Pt3Ni3P2 (P-4m2) was studied in r2SCAN, where its theoretical bandgap equals 0.00 eV.
Within PET-OMat-S (machine-learned potential), HgPb3Te4 (#166) is found to have a lowest zone-center optical phonon frequency (negative if imaginary) of 15.14 cm⁻¹.
Within PBE, RhGe (#221) is found to have a mass density of 9.988 g cm⁻³, a mean nearest-neighbour distance of 2.666 Å, an a-axis lattice constant of 3.079 Å and an average nearest-neighbor distance at the 8-coordinate Rh site of 2.666 Å. Measurements on RhGe (orthorhombic, Pnma) find a density of 9.7 g/cm³.
TaTi3HfN5 (#160) was studied in PBEsol, where its N(E) within ~0.2 eV of EF equals 0.381 states/eV per atom.
Within PBE, MoSiC2 (P63mc) (-2% biaxial strain in the (0001) plane) (remark: without LO-TO splitting) is found to have a highest optical phonon frequency at Γ of 810 cm⁻¹.
Within LDA, Sn4S3Se5 (#156) (cell parameters taken from Mo4S3Se5) is found to have a N(E) within ~0.4 eV of EF of 0.613 states/eV per atom.
Within PBE, high-temperature hexagonal CsCuCl3 (P63/mmc) (at 3 GPa) is found to have a total magnetic moment per atom of 0.20 Bohr magnetons per atom.
Within PET-MAD-S 1.6+D3(BJ) (machine-learned potential), a sheet of ZrSSe (+0.8% biaxial strain in its plane) is found to have a ΔE vs. the undeformed cell of 1.420 meV atom⁻¹ and an average in-plane stress σ2D (+ tensile, − compressive) of 0.695 N/m.
Ta2Mn2O7 (#227) (ferromagnetic) was studied in PBE, where its total magnetic moment per atom equals 0.91 Bohr magnetons per atom.
Within r2SCAN, NbAlC2 (#186) is found to have a theoretical Eg (direct) of 0.678 eV.
Within PBE+D3(BJ), ReMoS2Se2 (#187) ((0001)-plane biaxial strain: +0.5%) is found to have an average volume per atom of 18.1 Å^3/atom.
Within MACE-MPA-0 (machine-learned potential), ScLaO3 (#194) (under uniaxial strain of +2% in the [0001] direction) is found to have an average volume per atom of 15.4 Å^3/atom. As measured, unstrained ScLaO3 (Pnma) has a volume of 13.31 Å³/atom (diffraction).
Within PBE+D3(BJ), 2H-WSe2 (under uniaxial strain of -1% in the [1-100] direction) is found to have an average volume per atom of 19.7 Å^3/atom. Experiment gives unstrained WSe2 (P63/mmc) a volume of 20.15 Å³/atom (diffraction).
Within PBEsol, MnFe2Ni3 (P4/mmm) (-0.5% biaxial strain in the (001) plane) is found to have an average volume per atom of 10.7 Å^3/atom.
Within HSE06, GeSi2 (#119) ((001)-plane biaxial strain: +0.5%) is found to have a theoretical Eg (direct) of 1.103 eV.
Within PET-OMat-S+D3(BJ) (machine-learned potential), In4Te2SeS (#156) (under uniaxial strain of -1% in the [11-20] direction) is found to have an average volume per atom of 31.4 Å^3/atom.
Within SevenNet-l3i5 (machine-learned potential), BaMnPd2 (P4/mmm) is found to have a K0 of 59 GPa.
Within PW91, Sc2BN3 (P-3m1) is found to have an average volume per atom of 9.5 Å^3/atom.
A sheet of VOCl (-2% biaxial strain in its plane) was studied in r2SCAN (remark: doubtful: the gap is so narrow that the bands may be crossed or inverted), where its theoretical bandgap equals 0.12 eV.
AgCoCa2 (#123) was studied in MACE-MPA-0 (machine-learned potential), where its ΔHf equals 0.06 eV atom⁻¹.
Within r2SCAN+D3(BJ), HgPbTe2 (#156) is found to have an average volume per atom of 38.3 Å^3/atom.
Bi3Sb3Se4S2 (#156) (at 4.5 gigapascals) was studied in rev-vdW-DF2, where its average volume per atom equals 25.7 Å^3/atom.
PtZrSi (#62) was studied in PET-MAD-S 1.6 (machine-learned potential), where its average volume per atom equals 16.4 Å^3/atom. Experiment gives it a volume of 16.17 Å³/atom (295 K, diffraction).
Within LAK, NiCoSi4 (#123) is found to have a N(E) within ~0.2 eV of EF of 0.181 states/eV per atom.